{"formula": "Ga3PAs2", "sg": "P3m1", "xc": "MS2", "computed band-gap energy [eV]": 0.96}
{"formula": "SnWS3Se", "sg": "P3m1", "xc": "rev-vdW-DF2", "formation energy from the elements [eV per atom]": -0.41}
{"formula": "TiMo2SnS8 (titanium molybdenum tin sulfide)", "sg": "#12", "xc": "GGA-PBE", "formation energy from the elements [eV per atom]": -0.66}
{"formula": "rock-salt CsCl", "sg": "Fm-3m", "case": "-1% uniaxial strain along [110]", "xc": "revPBE+D3", "computed Eg (direct) [eV]": 5.017, "experimental value": "unstrained CsCl (Pm-3m): band gap 8.1 eV"}
{"formula": "LaMnCu intermetallic", "sg": "#74", "xc": "AM05", "remark": "not the ground state", "N(E) within ~0.2 eV of EF [states/eV per atom]": 1.301, "spin polarization around the Fermi energy [%]": -37.16, "maximum spin magnetic moment on a single atom [Bohr magnetons]": 3.132}
{"formula": "MgBi2SnO6 (magnesium bismuth tin oxide)", "sg": "#8", "case": "on the lattice of MnBi2SnO6", "xc": "HSE", "computed Eg (direct) [eV]": 4.163}
{"formula": "tungsten monocarbide", "sg": "#63", "case": "-1.2% uniaxial strain along [100]", "xc": "GGA-PBEsol", "volume per atom [A^3/atom]": 10.9, "experimental value": "unstrained WC (P-6m2): volume 10.38 Å³/atom (300 K, diffraction)"}
{"formula": "PtSeTe", "sg": "P3m1", "case": "P3m1 order with 75% unlike pairs", "xc": "optB88-vdW", "remark": "doubtful: it includes the strain energy of another functional's geometry", "formation energy from the elements [eV per atom]": -0.35}
{"formula": "rocksalt magnesium sulphide", "xc": "HSE06@PBE", "computed Eg (direct) [eV]": 4.879}
{"formula": "layered lithium cobaltate", "xc": "BLYP", "remark": "without LO-TO splitting", "ω_max(Γ) [cm⁻¹]": 553, "experimental value": "highest zone-centre phonon 594 cm⁻¹ (powder, Raman mapping)"}
{"formula": "YSc3Al2N6 (yttrium scandium aluminum nitride)", "sg": "#5", "xc": "r²SCAN", "me* [m₀]": 0.34}
{"formula": "InGaO3 (indium gallium oxide)", "sg": "#148", "xc": "GGA-PBE", "me* [m₀]": 0.18}
{"formula": "FeCoNi2B4 (iron cobalt nickel boride)", "sg": "#25", "xc": "GGA-PBE", "distance from Fe to its farthest first-shell neighbor [Å]": 2.145}
{"formula": "IrAl2 intermetallic", "sg": "#139", "xc": "GGA-PBEsol", "lowest optical-branch frequency at the BZ center (negative for an imaginary mode) [cm⁻¹]": 206.6}
{"formula": "NaInClBr", "sg": "P4mm", "xc": "GGA-PBEsol", "remark": "doubtful", "me* [m₀]": 0.54}
{"formula": "FePd6Ag intermetallic", "sg": "#123", "xc": "EAM (force field)", "remark": "without LO-TO splitting", "ω_max(Γ) [cm⁻¹]": 220}
{"formula": "Ca4HfN4 (calcium hafnium nitride)", "sg": "#2", "case": "-1% biaxial strain in the (100) plane", "xc": "GGA-PBEsol", "volume per atom [A^3/atom]": 16.3}
{"formula": "IrCo2NiAl4 intermetallic", "sg": "#123", "xc": "GGA-PBEsol", "cell parameter a [Å]": 2.899, "c [Å]": 11.39, "mass per unit volume [g/cm³]": 8.267, "average nearest-neighbor distance [Å]": 2.479}
{"formula": "SnGeTi2O8", "sg": "Pmmm", "case": "+0.8% uniaxial strain along [001]", "xc": "rigid-ion Morse (force field)", "volume per atom [A^3/atom]": 10.6}
{"formula": "InScO3 (indium scandium oxide)", "sg": "#146", "xc": "MACE-MPA-0 (machine-learned potential)", "lowest optical-branch frequency at the BZ center (negative for an imaginary mode) [cm⁻¹]": 129.8}
{"formula": "AlSbO4", "sg": "P3121", "case": "-1.5% biaxial strain in the (0001) plane", "xc": "PBE+D3", "E(ε) − E(0) [meV atom⁻¹]": 0.957, "mean in-plane normal stress in the tension-positive convention [GPa]": -0.731}
{"formula": "MoReSe4 (molybdenum rhenium selenide)", "sg": "#187", "xc": "r2SCAN+rVV10", "magnetic moment per atom [μB per atom]": 0.15}
{"formula": "Ge2ScGa3S8", "sg": "C222", "xc": "GGA-PBEsol", "remark": "doubtful: it includes the strain energy of another functional's geometry", "formation energy from the elements [eV per atom]": -0.66}
{"formula": "orthorhombic lithium copper vanadate", "case": "-1.5% biaxial strain in the (010) plane", "xc": "GGA-PBEsol", "magnetic moment per atom [μB per atom]": 0.14, "experimental value": "unstrained LiCuVO4 (Imma): saturation moment per atom 0.1643 μB (single crystal, in a saturating field, along c, 1.3 K, pulsed-field magnetisation)"}